Simulation summary

SevenNet-0 (machine-learned potential) gives TaAlPt3 (space group Cmcm) (on the lattice of TaAlRu3) a minimum optical phonon frequency ω$_{min}$ at the Γ point (imaginary modes negative) of -53.11 cm-1.
PBEsol+SOC predicts that Ni3 Zn1 (space group #221) (keeping the Ni$_3$Al lattice) has a calculated band-gap energy of 0.0 eV.
PBEsol predicts that Mg1 S6 Sr5 (space group #12) has an average high-frequency dielectric constant of 5.025 and an orientationally averaged refractive index in the long-wavelength limit of 2.242.
N12-SX predicts that In2TaNbO8 (space group P2) (+1.5% biaxial strain in the (010) plane, other dimensions held) has a calculated lowest direct band-gap energy E$_{dir}$ of 5.127 eV.
PBEsol gives La1 O6 Ru1 Sr2 (space group #2) (remark: not the ground state) a net magnetization of 0.3 μB/atom.
When unstrained CdO (Fm-3m) is measured, the optical gap is 2.5 eV. B3LYP+SOC gives CdO (cadmium oxide) (space group #160) (under uniaxial strain of +1% in the [0001] direction) a calculated band-gap energy of 1.3 eV.
LDA (VWN) predicts that WCu4 (space group I4/mmm) (remark: doubtful) has a N(E) within ~0.2 eV of E$_F$ of 0.463 states/eV per atom.
PET-OMAD-S (machine-learned potential) gives Al3 As4 Ga2 In1 Sb2 (space group #8) (under uniaxial strain of +3% in the [100] direction) a strain energy of 5.529 meV/atom and a uniaxial stress σ (positive in tension) of 2.320 GPa.
HSE06 predicts that Ag1 Ti1 Zr1 (space group #129) has an elastic stiffness c33 of 141.9 GPa, an elastic stiffness c44 of 65.97 GPa, a Poisson's ratio from the Hill-averaged bulk and shear moduli of 0.309, an aggregate compressional wave velocity V$_P$ of 4.945 km/s, a polycrystalline shear wave velocity of 2.601 km/s and a Debye temperature derived from elastic moduli of 323.7 K.
Experimentally, MgTe (phase not stated) has a band gap of 3.49 eV. HSE06 gives MgTe (space group Fm-3m) a calculated band-gap energy of 1.0 eV.
BEEF-vdW gives Hg4 Mg1 S4 Se1 (space group #160) (+1.6% (0001) biaxial strain) a minimum optical phonon frequency ω$_{min}$ at the Γ point (imaginary modes negative) of 15.88 cm-1.
Experiment gives KN3 (I4/mcm) a bulk modulus of 18.6 GPa (powder, X-ray equation of state). SevenNet-l3i5+D3(BJ) (machine-learned potential) gives KN$_3$ (potassium azide) (space group #123) a bulk modulus B of 27 GPa.
OFR2 predicts that N1 Pd1 Zn3 (space group #221) (keeping the PdCu$_3$N lattice) has a N(E) within ~0.2 eV of E$_F$ of 0.336 states/eV per atom.
HSE06 gives Mo2 S1 Se2 Te3 W1 (space group #8) (-3% (001) biaxial strain) a calculated lowest direct band-gap energy E$_{dir}$ of 1.775 eV.
r2SCAN gives Hg1 La1 S2 (space group #51) a mean atomic volume of 25 Å³ per atom.
LDA predicts that Mn3 Rh1 (space group #221) (remark: doubtful: a missing or small moment may come from starting with too little spin, or none) has a mean atomic volume of 11 Å³ per atom.